Simulation summary

With GW (G₀W₀@r²SCAN), we obtain for double perovskite strontium magnesium molybdate (space group I4/m) a calculated Eg^dir of 4.06 eV, a renormalisation factor Z at the valence-band maximum of 0.74, a Z_CBM of 0.78, a calculated energy gap including spin-orbit interaction of 4.04 eV and a calculated minimum direct band gap with spin-orbit coupling of 4.06 eV. Experimentally, it has a band gap of 2.7 eV (powder, diffuse reflectance).

With hybrid DFT (HSE06), we obtain for trigonal SnInTlBr6 (space group P312) a calculated Eg^dir of 2.87 eV, a calculated energy gap including spin-orbit interaction of 2.37 eV and a calculated minimum direct band gap with spin-orbit coupling of 2.70 eV.

Calculations on orthorhombic sodium tetrahydroxyborate (NaB(OH)4) (space group P212121) with hybrid DFT (HSE06) yield a calculated Eg^dir of 7.27 eV and a calculated energy gap including spin-orbit interaction of 7.21 eV.

Calculations on Ag4IBrCl2 (space group I-4) with hybrid DFT (HSE06) yield a calculated Eg^dir of 2.49 eV, a calculated energy gap including spin-orbit interaction of 2.39 eV and a calculated minimum direct band gap with spin-orbit coupling of 2.39 eV.

With hybrid DFT (HSE06), we obtain for tetragonal ScNiTeO6 (space group P42nm) a calculated Eg^dir of 1.88 eV and a calculated energy gap including spin-orbit interaction of 1.86 eV.

Calculations on monoclinic La2IBr5 (space group Pm) with r²SCAN+rVV10 yield a calculated Eg^dir of 3.26 eV and a calculated energy gap including spin-orbit interaction of 3.04 eV.

With r²SCAN+U, we obtain for CsRbPuBr6 (space group Cc) a calculated Eg^dir of 1.34 eV and a calculated energy gap including spin-orbit interaction of 1.17 eV.

With hybrid DFT (HSE06), we obtain for monoclinic Np2MgCs2Se6 (space group C2/m) a calculated Eg^dir of 2.38 eV.

Calculations on K3Ca2USe6 (space group C2/m) with hybrid DFT (HSE06) yield a calculated Eg^dir of 2.48 eV.

Calculations on Ra2YIrO6 (space group Fm-3m) with hybrid DFT (HSE06) yield a calculated Eg^dir of 1.15 eV.

Calculations on monoclinic InGeS3 (space group C2/m) with hybrid DFT (HSE06) yield a calculated Eg^dir of 1.71 eV and a calculated energy gap including spin-orbit interaction of 1.41 eV.

With hybrid DFT (HSE06), we obtain for CsAg2InBr6 (space group R3) a calculated Eg^dir of 2.31 eV and a calculated energy gap including spin-orbit interaction of 2.18 eV.

With hybrid DFT (HSE06), we obtain for cubic Cs3SbS3 (space group P213) a calculated Eg^dir of 3.60 eV, a calculated energy gap including spin-orbit interaction of 3.49 eV and a calculated minimum direct band gap with spin-orbit coupling of 3.56 eV.

Calculations on orthorhombic potassium pentasulfide (K2S5) (space group P212121) with r²SCAN+rVV10 yield a calculated Eg^dir of 2.00 eV.

With hybrid DFT (HSE06), we obtain for rhombohedral FePm2LiO6 (space group R-3) (remark: 4f levels left out) a calculated Eg^dir of 2.73 eV.

Calculations on Tl2UF7 (space group C2/c) with hybrid DFT (HSE06) yield a calculated Eg^dir of 3.66 eV.

With hybrid DFT (HSE06), we obtain for LiAg2YBr6 (space group R-3) a calculated Eg^dir of 4.30 eV and a calculated energy gap including spin-orbit interaction of 4.19 eV.

With hybrid DFT (HSE06), we obtain for CsZnF4 (space group C2/c) a calculated Eg^dir of 1.85 eV.

With hybrid DFT (HSE06), we obtain for Na2Ca3PuO6 (space group C2/m) a calculated Eg^dir of 3.57 eV.

Calculations on NaLiUF6 (space group P42nm) with hybrid DFT (HSE06) yield a calculated Eg^dir of 3.66 eV.

With hybrid DFT (HSE06), we obtain for triclinic nickel niobate (NiNb2O6) (space group P1) a calculated Eg^dir of 3.43 eV. Experiment gives NiNb2O6 (columbite-type orthorhombic, Pbcn) a band gap of 2.2 eV.

Calculations on trigonal Be2NaRb3F8 (space group P-3m1) with hybrid DFT (HSE06) yield a calculated Eg^dir of 9.15 eV and a calculated energy gap including spin-orbit interaction of 9.07 eV.

Calculations on cubic NaCs2PCl6 (space group Fm-3m) with r²SCAN+rVV10 yield a calculated Eg^dir of 3.04 eV.

Calculations on Zn4B2S6O25 (space group P-3) with hybrid DFT (HSE06) yield a calculated Eg^dir of 6.98 eV and a calculated energy gap including spin-orbit interaction of 6.97 eV.